Calculations on MgSnSe2 in R-3m (under an applied pressure of 2 GPa) with SOGGA yield an average DOS within approximately ±0.2 eV of the Fermi level of 0.045 states/eV per atom.

With GGA-PBEsol, we obtain for SrMgIn4Pd2 in Immm an average DOS within approximately ±0.4 eV of the Fermi level of 0.383 states/eV per atom, a highest phonon frequency at q = 0 for the cell used in the calculation of 329.3 1/cm and a ΔH_mix relative to SrMg5Pd2 (Immm) and SrIn5Pd2 (Immm) of -60.77 meV per atom.

With GGA-PBEsol, we obtain for Li3InAl2Te6 in I-4 a lowest ω_opt(Γ) (< 0 if imaginary) of 30.95 1/cm, a direction-averaged optical dielectric constant of 6.669, an orientationally averaged refractive index in the long-wavelength limit of 2.582 and an extraordinary minus ordinary refractive index of 0.079.

With r²SCAN, we obtain for Ti3WPd2 in Cmmm (under an applied pressure of 3 GPa) a lowest ω_opt(Γ) (< 0 if imaginary) of 101.1 1/cm.

With HSE, we obtain for EuAgSF in P4/nmm (remark: without LO-TO splitting) a maximum zone-center phonon frequency (no LO-TO splitting) of 308 1/cm.

With GFN1-xTB (tight binding), we obtain for Ga3AlPAs3 in Pmm2 (+1.5% strain along the [010] axis, no transverse cell relaxation) an energy relative to the unstrained structure of 1.207 meV per atom and a stress along the uniaxial loading direction (positive for tension) of 1.259 GPa.

Calculations on wurtzite InP in P63mc (+1.5% uniaxial strain along [1-100], other dimensions held) with r²SCAN (remark: without LO-TO splitting) yield a maximum zone-center phonon frequency (no LO-TO splitting) of 327 1/cm. Experimentally, unstrained InP (zinc blende, F-43m) has a highest zone-centre phonon of 302 cm⁻¹ (confocal micro-Raman).

Calculations on Pt2AgB in P-3m1 with r²SCAN yield a mean atomic volume of 14.5 A^3/atom.

Calculations on LuSeF in P4/nmm with GGA-PBEsol yield a lowest ω_opt(Γ) (< 0 if imaginary) of 76.17 1/cm.

Calculations on Gd2La2O3N in Pm with HSE yield a formation energy of -2.56 eV per atom.

With GGA-PBEsol, we obtain for CrW2Ni9 in P-3m1 a K0 of 244 GPa.

Calculations on CaFe2I6 in C2/m with r²SCAN yield a net magnetization of 0.89 μB per atom.

With GGA-PBEsol, we obtain for Li2In2Se3Te in C2 a shear sound speed (polycrystalline) of 1.655 km/s and a Debye temperature from elastic wave velocities of 183.2 K.

Calculations on Ba2CuAu in R3m with DFT-LDA yield a formation energy of -0.35 eV per atom.

With vdW-DF-cx, we obtain for ZrTa2W in P4/mmm an average DOS within approximately ±0.2 eV of the Fermi level of 1.293 states/eV per atom and an average band velocity magnitude at EF of 4.094 10⁵ m/s.

Calculations on AuLaO2 in R-3m with optB88-vdW yield a mean atomic volume of 19.7 A^3/atom.

With r²SCAN, we obtain for B2PAs in I-42d (-4.5% strain along the [110] axis, no transverse cell relaxation) (remark: without LO-TO splitting) a maximum zone-center phonon frequency (no LO-TO splitting) of 837 1/cm.

Calculations on VRh3 in Pm-3m (+1.2% uniaxial strain parallel to [001]) with PET-MAD-S 1.6 (machine-learned potential) yield a mean atomic volume of 13.5 A^3/atom. Experiment gives unstrained VRh3 (Pm-3m) a volume of 13.66 Å³/atom (diffraction).

With B1WC, we obtain for Cs2Cd2SPo2 in C2/m (+3% strain along the [001] axis, no transverse cell relaxation) a theoretical bandgap of 1.74 eV.

Calculations on Mg3CdS3Se in Cm with TASK yield a directionally averaged hole effective mass (harmonic mean) of 0.769 mₑ.

Calculations on Ti3Ag in Pm-3n (-3% biaxial strain in the (001) plane, other dimensions held) with HISS yield a theoretical bandgap of 0.00 eV.

Calculations on ZrTiSe4 in P2/m ((100) biaxial strain, ε = -3%) with MVS yield an average DOS within approximately ±0.2 eV of the Fermi level of 0.130 states/eV per atom.

With mBEEF, we obtain for SrMgPdGe2 in I-4m2 a mean atomic volume of 20.7 A^3/atom.

Calculations on AlSCl in P3m1 (+0.5% uniaxial strain along [1-100]) with HSE06+D3 yield a theoretical bandgap of 4.93 eV.